Within PBE+D3(BJ), orthorhombic GaSBr (space group Pmmn) (-3.6% uniaxial strain along [010], other dimensions held) (remark: without LO-TO splitting) is found to have a top optical phonon of 383 cm⁻¹.
Within PET-OMat-S (machine-learned potential), Co3Pb2 (space group R-3m) (remark: without LO-TO splitting) is found to have a top optical phonon of 206 cm⁻¹.
orthorhombic RuCu (space group Cmmm) was studied in PET-OMat-S (machine-learned potential) (remark: without LO-TO splitting), where its top optical phonon equals 242 cm⁻¹.
A two-dimensional (2D) nanosheet of HfBiCl (+2% biaxial strain in its plane) was studied in PET-OMat-S (machine-learned potential) (remark: without LO-TO splitting), where its top optical phonon equals 263 cm⁻¹.
Within MACE-MPA-0 (machine-learned potential), orthorhombic SrCa₂Cu₃O₆ (space group Cmmm) (remark: without LO-TO splitting) is found to have a top optical phonon of 540 cm⁻¹.
orthorhombic ZrTi₂O₆ (space group C222) was studied in DFT-PBE (remark: without LO-TO splitting), where its top optical phonon equals 938 cm⁻¹.
monoclinic ordered In₂S₂.₅Se₀.₅ (space group C2) (+0.5% uniaxial strain along [100]) was studied in PET-OMAD-S (machine-learned potential) (remark: without LO-TO splitting), where its top optical phonon equals 326 cm⁻¹.
Within PET-OMat-S (machine-learned potential), monoclinic Ru₂IrNiSi₈ (space group P2/m) (remark: without LO-TO splitting) is found to have a top optical phonon of 374 cm⁻¹.
Within BLYP+D3, monoclinic ordered Cd₀.₅Mg₀.₅Cl₂ (space group C2/m) (remark: without LO-TO splitting) is found to have a top optical phonon of 300 cm⁻¹.
cubic ordered NiAl₀.₇₅In₀.₂₅ (space group Im-3m) was studied in DFT-PBEsol (remark: without LO-TO splitting), where its top optical phonon equals 316 cm⁻¹.
CsCl-type LiHg (space group Pm-3m) was studied in DFT-PBE (remark: without LO-TO splitting), where its top optical phonon equals 235 cm⁻¹.
L12 Pd₃Au (-1% biaxial strain in the (110) plane) was studied in PET-OMAD-S (machine-learned potential) (remark: without LO-TO splitting), where its top optical phonon equals 215 cm⁻¹.
Within DFT-PBEsol, orthorhombic InGaAsSb (space group Pmm2) (+3% biaxial strain in the (001) plane) (remark: without LO-TO splitting) is found to have a top optical phonon of 211 cm⁻¹.
Within PET-OMAD-S (machine-learned potential), a two-dimensional (2D) nanosheet of GeSe (remark: without LO-TO splitting) is found to have a top optical phonon of 229 cm⁻¹.
rhombohedral La₂InGaO₆ (space group R3) was studied in DFT-PBEsol (remark: without LO-TO splitting), where its top optical phonon equals 583 cm⁻¹.
Within SevenNet-l3i5 (machine-learned potential), tetragonal In₂ScAlO₆ (space group P4/mmm) (remark: without LO-TO splitting) is found to have a top optical phonon of 792 cm⁻¹.
Within SevenNet-l3i5 (machine-learned potential), monoclinic SnSi₅C₆ (space group Cm) (remark: without LO-TO splitting) is found to have a top optical phonon of 782 cm⁻¹.
Within rigid-ion Morse (force field), tetragonal MgZn₂O₃ (space group I-4m2) (+2.4% biaxial strain in the (001) plane) (remark: without LO-TO splitting) is found to have a top optical phonon of 632 cm⁻¹.
rhombohedral LaYAl₂O₆ (space group R32) (+1.2% biaxial strain in the (0001) plane) was studied in DFT-PBEsol (remark: without LO-TO splitting), where its top optical phonon equals 731 cm⁻¹.
Within PET-OMAD-S (machine-learned potential), rhombohedral ordered Nb₀.₅Ta₀.₅C (space group R-3m) (on the lattice of HfTaC2) (remark: without LO-TO splitting) is found to have a top optical phonon of 644 cm⁻¹.
TiInP2 (space group P4/mmm) was studied in DFT-PBEsol (remark: without LO-TO splitting), where its top optical phonon equals 312 cm⁻¹.
A two-dimensional (2D) nanosheet of SnBi₂Te₄ (on the lattice of GeBi2Te4) was studied in MACE-MPA-0 (machine-learned potential) (remark: without LO-TO splitting), where its top optical phonon equals 162 cm⁻¹.
tetragonal ordered HgTe₀.₅S₀.₅ (space group P-4m2) was studied in BLYP (remark: without LO-TO splitting), where its top optical phonon equals 177 cm⁻¹.
Within PET-OMAD-S (machine-learned potential), tetragonal WSi2 (space group I4/mmm) (remark: without LO-TO splitting) is found to have a top optical phonon of 425 cm⁻¹. In experiments on WSi2 (I4/mmm), the highest zone-centre phonon is 450 cm⁻¹ (film, Raman scattering).
tetragonal Ti₂NbRu₃ (space group P4/mmm) was studied in MACE-MPA-0 (machine-learned potential) (remark: without LO-TO splitting), where its top optical phonon equals 300 cm⁻¹.
KMgBi (space group P4/nmm) was studied in DFT-PBEsol (remark: without LO-TO splitting), where its top optical phonon equals 249 cm⁻¹.
Within DFT-PBE, wurtzite GaN (space group P6₃mc) (+0.75% biaxial strain in the (0001) plane) (remark: without LO-TO splitting) is found to have a top optical phonon of 651 cm⁻¹. Measurements on unstrained GaN (P63mc) find a highest zone-centre phonon of 692 cm⁻¹ (300 K, inelastic x-ray scattering).
Within PET-MAD-S 1.6+D3(BJ) (machine-learned potential), orthorhombic SiPCl (space group Ima2) (remark: doubtful: it relaxed to a cell whose proportions differ from the given one's by over 8%; without LO-TO splitting) is found to have a top optical phonon of 643 cm⁻¹.
cubic Sc₃AlSi (space group Pm-3m) was studied in PET-OMat-S (machine-learned potential) (remark: without LO-TO splitting), where its top optical phonon equals 462 cm⁻¹.
InGaS2 (space group P-6m2) was studied in PET-OMAD-S+D3(BJ) (machine-learned potential) (remark: without LO-TO splitting), where its top optical phonon equals 337 cm⁻¹.
Within PET-OMat-S (machine-learned potential), orthorhombic TaNbW₂Al₁₂ (space group Pmmm) (remark: without LO-TO splitting) is found to have a top optical phonon of 369 cm⁻¹.
orthorhombic Mg₂Co₃Ni₃C₂ (space group Pmmm) was studied in PET-OMat-S (machine-learned potential) (remark: without LO-TO splitting), where its top optical phonon equals 694 cm⁻¹.